Computed values

| formula | space group | system | method | remark | result | observed |
|---|---|---|---|---|---|---|
| Sc4C3 | I-43d | - | DFT-PBEsol | - | bulk elastic modulus 124 GPa | bulk modulus 157 GPa |
| SrPdIn4 | P2_1/m | yttrium incorporated on the strontium sublattice (YSr), 1 in 4 | DFT-r2SCAN | - | density of states within about 0.4 eV of the Fermi energy 0.347 states/eV per atom | - |
| Hg2Zn3Cd5S4Se6 | Cm | - | PET-OMAD-S (machine-learned potential) | - | modulus of rigidity (Hill average) 18.43 GPa; Hill Young's modulus EH 49.89 GPa; highest Γ-point phonon frequency of the simulation cell 305.2 cm-1; formation energy referenced to the R3m phases of HgZn4S2Se3 and HgCd4S2Se3 7.302 meV per atom; Poisson's ratio (Hill) 0.354; longitudinal sound velocity vl (polycrystalline) 3.732 km s⁻¹ | - |
| 6H-perovskite Ba3LaRu2O9 | - | - | DFT-r2SCAN | - | calculated widest band gap in the vicinity of the Fermi level 0.520 eV; calculated electronic gap between occupied and empty levels 0.000 eV | - |
| Cu2ZnSiS4 | Pc | bismuth incorporated on the silicon sublattice (BiSi), 1 in 4 | DFT-HSE06 | - | calculated widest band gap in the vicinity of the Fermi level 1.925 eV; calculated electronic gap between occupied and empty levels 0.615 eV; total spin moment ms of the cell 1 Bohr magnetons; maximum spin magnetic moment on a single atom 0.158 Bohr magnetons | undoped Cu2ZnSiS4 (orthorhombic, wurtzite-derived, Pmn21): band gap 3.04 eV |
| Pd3InSn2 | C2/m | Ga substituting for In, 1 in 6 | DFT-HSE06 | - | substitution energy E_sub -0.04 eV | - |
| Hf3CdHg2Ga6 | C2/m | - | MACE-MPA-0 (machine-learned potential) | - | transverse wave speed cT in a polycrystalline solid 1.922 km s⁻¹; Debye temperature ΘD from the average sound velocity 242.6 K | - |
| ordered YIr2Ge0.5Si1.5 | P-4m2 | neutral germanium antisite on the iridium site (GeIr) (site 2 of 3), 30-atom cell, from the pure elements | PET-OMat-S (machine-learned potential) | - | E_form 2.24 eV | - |
| MoRu4Co3 | Cmm2 | neutral Ru-on-Co antisite (site 2 of 2), 32-atom cell | mBEEF | - | density of states within about 0.4 eV of the Fermi energy 0.905 states/eV per atom; spin polarisation of the electronic states near the Fermi level -6.20 %; total spin moment ms of the cell 12.36 Bohr magnetons; maximum spin magnetic moment on a single atom 1.448 Bohr magnetons | - |
| ScBi3Se6 (010) | P2_1/m | 6.0 Å film | DFT-PBEsol | - | IP 5.10 eV | - |
| LaPd2F8 | C2/m | rhodium incorporated on the palladium sublattice (RhPd), 1 in 6 | DFT-r2SCAN | doubtful: the cells may be in different spin or electronic states, so their differences needn't come from the stated change | substitution energy E_sub -1.26 eV | - |
| BiTeSe4 | P-1 | tin incorporated on the bismuth sublattice (SnBi), 1 in 6 | r2SCAN+D3(BJ) | - | density of states within about 0.4 eV of the Fermi energy 0.419 states/eV per atom | - |
| half-Heusler TiNiSb (110) | - | 12.5 Å film | DFT-r2SCAN | - | E_vac − EF 4.41 eV | - |
| Ba8Zn4N4SbAs2P | Cm | - | DFT-HSE06 | - | calculated band gap 1.29 eV | - |
| ordered HfTa2.5Nb0.5C4 | R3m | zirconium incorporated on the hafnium sublattice (ZrHf) (site 2 of 2), 16.7% Zr | DFT-PBEsol | - | density of states within about 0.4 eV of the Fermi energy 0.289 states/eV per atom | - |
| Pd5Ni | C2/m | - | DFT-HSE06 | - | atomic volume 14.6 A^3/atom | - |